NaScB2O5 (P21/c): calculated and measured properties

Volume
- calculated, DFT-r2SCAN: 10.95 Å³/atom
- measured: 11.06 Å³/atom (293 K, diffraction)